DFT results

We ran r²SCAN on the (010) surface of InAl₂AsSb₂ (space group Imm2) (film thickness 6.5 Å) and found that its electron affinity (EA) is 4.87 eV.
We ran PET-OMat-S (machine-learned potential) on AgAl (space group Pmmn) and found that its average volume per atom is 16.8 Å³ per atom. Experimentally, AgAl (R-3m) has a volume of 17.18 Å³/atom (diffraction).